Computed values

According to HSE06+D3, monoclinic C2H6Cd in P2_1/c (+2.25% shear strain between [010] and [100]) has a calculated bandgap energy of 4.8 eV.

According to HSEsol, tetragonal Sc2PdSb3 (scandium palladium antimonide) in P-4m2 (-0.75% biaxial strain in the (001) plane) has a calculated bandgap energy of 0.0 eV.

At the HSE06 level, monoclinic SrCaPt2O6 (strontium calcium platinum oxide) in C2/m shows a calculated bandgap energy of 2.9 eV.

At the DD-RSH-CAM level, rhombohedral TlSbF6 (thallium(I) hexafluoroantimonate) in R-3m (started as R-3m) shows a calculated bandgap energy of 8.3 eV.

According to HSE06, tetragonal Ta-W-Cr compound TaW4Cr4 in I4/mmm (at 6 GPa) has a calculated bandgap energy of 0.0 eV.

At the HSE06 level, cubic V-Co compound VCo in Pm-3m (+3% uniaxial strain along [111], other dimensions held) shows a calculated bandgap energy of 0.0 eV.

According to optB88-vdW, InGa2BSb4 in R3m has a calculated bandgap energy of 0.0 eV.

According to BEEF-vdW, monoclinic In4PbGe3Te4 in Pm (+2.25% biaxial strain in the (001) plane, other dimensions held) has a calculated bandgap energy of 0.0 eV.

According to HSE06+D3(BJ), trigonal GaBiSe2Te in P3m1 (+1.6% biaxial strain in the (0001) plane, other dimensions held) (remark: doubtful) has a calculated bandgap energy of 0.2 eV.

At the B1WC level, Rb3PoF in Pm-3m shows a calculated bandgap energy of 2.6 eV.

According to HSE06, orthorhombic Y-Ni-Cu compound YNiCu in Pmma has a calculated bandgap energy of 0.0 eV.

At the HSE06 level, famatinite-type In3GaAs4 in I-42m shows a calculated bandgap energy of 0.5 eV. Experiment gives In0.75Ga0.25As (alloy, F-43m) a band gap of 0.57 eV (12 K, band-to-band photoluminescence peak).